Simulation summary

* hexagonal RbBiTe₂ [P6₃/mmc]: DFT (PBEsol) θD from elastic constants 153.5 K
* 1T-PtSe2 [P-3m1]: rVV10 average DOS within approximately ±0.2 eV of the Fermi level 0.235 states/eV per atom
* hexagonal WVSb₂ [P6̄m2]: MACE-MPA-0 (machine-learned potential) (remark: doubtful: it relaxed to a cell whose proportions differ from the given one's by over 8%) heat of formation 0.39 eV/atom
* trigonal AuAlAsCl [P3m1]: rev-vdW-DF2 crystal density 5.075 g cm⁻³, mean nearest-neighbour (NN) spacing 2.516 Å, cell parameter a 4.298 Å, c-axis lattice parameter 6.836 Å, mean distance between the aluminum site and the 4 closest atoms 2.616 Å
* monoclinic InSbS₃ [C2/m]: r2SCAN+D3(BJ) heat of formation -0.54 eV/atom
* rhombohedral ordered PbHf₀.₅Ti₀.₅O₃ [R3m]: r2SCAN0 calculated minimum direct band gap 5.321 eV
* zincblende CdS [F4̄3m], +1% [111] uniaxial strain: Stillinger-Weber (force field) (remark: without LO-TO splitting) top zone-centre optical mode 381 cm⁻¹; vs experiment: CdS (F-43m): highest zone-centre phonon 246 cm⁻¹ (film, 4.1 nm, 100 K, in situ resonant Raman)
* Ti3SnS8 [P-4m2]: PET-OMat-S (machine-learned potential) average volume per atom 19.7 Å3/atom
* PbSiGe2 [P3m1]: DFT (PBE) average volume per atom 27.6 Å3/atom
* cubic IrSn₂ [Fm3̄m], under an applied pressure of 4 GPa: DFT (PBEsol) cell parameter a 6.278 Å, crystal density 11.54 g cm⁻³, mean nearest-neighbour (NN) spacing 2.718 Å, minimum first-shell distance around Sn 2.718 Å, longest Sn–X distance (X = first-shell neighbor) 2.718 Å, volumetric change -2.802 %; vs experiment: IrSn2 (fluorite type, Fm-3m) at ambient pressure: a = 6.338 Å
* monoclinic ordered Hf₀.₅Zr₀.₅Se₁.₅Te₁.₅ [Pm]: PBE+D3(BJ) average distance from the Te site to the atoms in its nearest-neighbour shell 2.922 Å
* delafossite CuAlO₂ [R3̄m], (0001) biaxial strain, ε = +0.8%: DFT (PBE) (remark: doubtful) reciprocal of the direction-averaged inverse hole effective mass 2.595 m_0; vs experiment: unstrained CuAlO2 (delafossite 3R, R-3m): hole mass 0.6 m_e (single crystal, in the basal plane, 300 K, ARPES)
* tetragonal CdZn₂Sb₂ [P4̄2m]: SevenNet-0 (machine-learned potential) heat of formation 0.06 eV/atom
* orthorhombic Ba₃HfZr₂O₉ [Cmmm], (001) biaxial strain, ε = -3%: PET-OMAD-S (machine-learned potential) average volume per atom 13.9 Å3/atom
* tetragonal FePt₂Ni₃ [P4/mmm], (001) biaxial strain, ε = +2%: PET-OMat-S (machine-learned potential) average volume per atom 12.8 Å3/atom
* ordered Sn₀.₅Ge₀.₅O₂, freestanding sheet, uniaxial ε = -1.6% along the shortest lattice translation: rSCAN CBM depth below vacuum 5.32 eV
* CdZnTe2 [P3m1]: PBEsol+D3 reciprocal of the direction-averaged inverse hole effective mass 0.223 m_0
* cubic K₂WAgBr₆ [Fm3̄m], under an applied pressure of 2 GPa: DFT (PBEsol) average volume per atom 28.0 Å3/atom
* trigonal NbReSSe₃ [P3m1]: PBE+D3(BJ) average volume per atom 19.6 Å3/atom
* hexagonal Pb₂Ag₂CTe [P6̄m2]: DFT (PBE) average DOS within approximately ±0.2 eV of the Fermi level 0.272 states/eV per atom
* orthorhombic TaNbO₅ [Pmn2₁], (010) biaxial strain, ε = -1.5%: DFT (PBEsol) total energy per atom referenced to zero strain 9.377 meV/atom, avg. in-plane stress (+ = tension) -6.864 GPa
* ScSbSeTe₂, freestanding sheet: HSEsol (remark: doubtful) ionization energy 6.11 eV
* Si6Ge5Sn [Cm]: PET-OMAD-S (machine-learned potential) GH 39.91 GPa, Young's modulus (Voigt–Reuss–Hill average) 101.0 GPa, VRH Poisson's ratio 0.266, empirically predicted hardness HV 6.026 GPa, longitudinal acoustic velocity (polycrystalline average) 5.543 km/s, transverse elastic wave velocity in the polycrystal 3.131 km/s
* tetragonal LiCuI₂ [P4/mmm]: SevenNet-l3i5 (machine-learned potential) average volume per atom 25.1 Å3/atom